DFT results

CaTl2Si2 [P4mm], biaxial ε∥ = -0.5%, (110) plane
functional: r²SCAN+D3(BJ)
computed band gap: 0.00 eV

WMo3SeTe7 [Pm], biaxial ε∥ = +1.6%, (001) plane
functional: r²SCAN+D3(BJ)
computed band gap: 0.00 eV

Ta2WTiSi4 [Pmm2]
functional: TPSS
computed band gap: 0.00 eV

SnZnO2 [P4mm], 1.5 GPa
functional: GLLB-SC
computed band gap: 2.45 eV

ordered PbS0.2Se0.8 [Immm]
functional: mBJ
computed band gap: 1.01 eV

CuPt-ordered InAs0.5Sb0.5, shear strain of +3.6% between the [1-100] and [11-20] directions
functional: rVV10
computed band gap: 0.00 eV
measured: InAs0.5Sb0.5 (alloy, zinc blende, F-43m): band gap = 0.11 eV (film, 5 K, magneto-infrared transmission)

ordered Hf0.5Ti0.5O2 [P-3m1], using the HfSiO4 cell parameters
functional: DFT-PBEsol
computed band gap: 4.26 eV
measured: Hf0.5Ti0.5O2 (orthorhombic, Pbcn): optical gap = 3.42 eV (film, as deposited, indirect allowed transition, XPS Hf:Ti 0.48:0.52, optical absorption)

Ni2InSb [Pmn2_1], uniaxial strain ∥ [010]: -3%
functional: DFT-PBEsol
computed band gap: 0.00 eV